DFT results

formula & space group & case & experimental value & theory & remark & result \\
\hline
TeO3 & R-3c & -3% biaxial strain in the (11-20) plane & unstrained TeO3 (R-3c): a = 4.9, c = 13.02 Å (powder X-ray diffraction), density = 5.08 g/cm³ (288 to 298 K) & r²SCAN & - & unit-cell parameter a 4.847 Å; c-axis lattice parameter 12.69 Å; calculated density 6.646 g/cm^3; nearest-neighbor distance averaged over all atoms 1.896 Å; shortest O–X distance (X in the first shell) 1.888 Å; maximum first-shell bond length around oxygen 1.914 Å \\
BaCaAu$_2$Ag$_2$ & P-3m1 & at 4 GPa & - & SevenNet-l3i5 (machine-learned potential) & without LO-TO splitting & highest phonon wavenumber at q = 0 (without LO–TO splitting) 173 cm⁻¹ \\